Task: estimate the r2SCAN+rVV10 result for FePd2PtNi4 in No. 47.
Answer: net magnetization 0.93 μB per atom

Q: What does r2SCAN-L give for FeNi2Al4 in No. 139?
A: The net magnetization is 0.18 μB per atom.

Task: estimate the DFT (r2SCAN) result for Fe2CoNiB4 in Cm (remark: doubtful).
Answer: net magnetization 0.26 μB per atom

Task: estimate the SCAN result for Co4AgIr in P4/mmm.
Answer: net magnetization 1.33 μB per atom

Task: estimate the vdW-DF-cx result for Ni (nickel) (+0.75% uniaxial strain along [111]).
Answer: net magnetization 0.62 μB per atom
When unstrained Ni (fcc, Fm-3m) is measured, the saturation moment per atom is 0.6 μB.

Task: estimate the r2SCAN-L result for TaMnPd6 in No. 123 (at 5 GPa).
Answer: net magnetization 0.57 μB per atom

Task: estimate the WC result for Pt3Ni in No. 123 (+1.6% uniaxial strain along [001]).
Answer: net magnetization 0.35 μB per atom

Task: estimate the DFT (PBEsol) result for Fe3Au5CoNi in No. 6 (on the lattice of Fe3Pt5CoNi).
Answer: net magnetization 1.06 μB per atom

Q: What does HISS give for FeCuSi in Cmcm (at 16 GPa)?
A: The net magnetization is 0.00 μB per atom.

Task: estimate the DFT (LDA) result for Mn7Ru in No. 229.
Answer: net magnetization 0.57 μB per atom

Task: estimate the DFT (r2SCAN) result for TiCo5 in No. 216 (remark: doubtful).
Answer: net magnetization 1.25 μB per atom

Task: estimate the MS0 result for CoPd7Si2 in No. 139.
Answer: net magnetization 0.27 μB per atom

Q: What does DFT (PBEsol) give for FeAu in No. 166 (spins ferromagnetic)?
A: The net magnetization is 1.43 μB per atom.

Task: estimate the DFT (r2SCAN) result for TiV3O8 in Pm (+1.2% shear strain between [100] and [010]).
Answer: net magnetization 0.25 μB per atom

Q: What does rVV10 give for Hf2SnV2S10 in P-3m1?
A: The net magnetization is 0.14 μB per atom.

Task: estimate the AM05+SOC result for Mn3Si (trimanganese silicide) in No. 225 (remark: doubtful).
Answer: net magnetization 0.27 μB per atom

Q: What does DFT (r2SCAN) give for Cs2CuSnTeSe3 in No. 8?
A: The net magnetization is 0.12 μB per atom.

Q: What does DFT (r2SCAN) give for MnNi2 in No. 11 (-3% uniaxial strain along [100]) (remark: doubtful: the cells may be in different spin or electronic states, so their differences needn't come from the stated change)?
A: The net magnetization is 0.00 μB per atom.

Task: estimate the DFT (r2SCAN) result for Fe3GaIn2 in No. 123 (remark: doubtful: it relaxed to a cell whose proportions differ from the given one's by over 8%).
Answer: net magnetization 1.22 μB per atom

Task: estimate the LDA+SOC result for Heusler NbCo2Al.
Answer: net magnetization 0.43 μB per atom
Measurements on NbCo2Al (Fm-3m) find a saturation moment per atom of 0.338 μB (at 4.2 or 5 K).

Q: What does rev-vdW-DF2 give for HfVPb3S10 in P3m1?
A: The net magnetization is 0.00 μB per atom.

Q: What does B3PW91 give for double perovskite La2FeCoO6 in No. 148 (-1.5% uniaxial strain along [0001])?
A: The net magnetization is 0.50 μB per atom.

Task: estimate the PBEsol+SOC result for PdNi2Cd in P4/mmm.
Answer: net magnetization 0.25 μB per atom

Task: estimate the DFT (r2SCAN) result for VF4 in P21/c (spins alternating (001) planes).
Answer: net magnetization 0.00 μB per atom

Q: What does r2SCAN+SOC give for YFeB in No. 129 (at 16 GPa)?
A: The net magnetization is 0.20 μB per atom.

Task: estimate the SOGGA result for Cr7Pb in No. 139 (remark: doubtful).
Answer: net magnetization 0.24 μB per atom

Task: estimate the r2SCAN+rVV10 result for Mn2GeCl6 in No. 12 (spins up-up-down-down).
Answer: net magnetization 0.00 μB per atom

Q: What does optPBE-vdW give for Ca2CoPdZn in No. 44?
A: The net magnetization is 0.00 μB per atom.

Task: estimate the hybrid DFT (HSE06) result for Co3Al2Se6 in R3.
Answer: net magnetization 0.82 μB per atom

Q: What does hybrid DFT (HSE06) give for inverse Heusler Fe2CoSi in No. 216 (+3% biaxial strain in the (001) plane, other dimensions held) (remark: doubtful: the run may have ended in a false, metastable or unconverged electronic or spin state)?
A: The net magnetization is 1.67 μB per atom.
In the lab, unstrained Fe2CoSi (F-43m) shows a saturation moment per atom of 1.3 μB (polycrystal, 1.8 K, SQUID magnetometry).

Q: What does DFT (PBEsol) give for ZrCr4Co in P4/mmm (remark: doubtful)?
A: The net magnetization is 0.25 μB per atom.

Q: What does DFT (PBEsol) give for TiVO4 in No. 109 (+1% uniaxial strain along [100])?
A: The net magnetization is 0.17 μB per atom.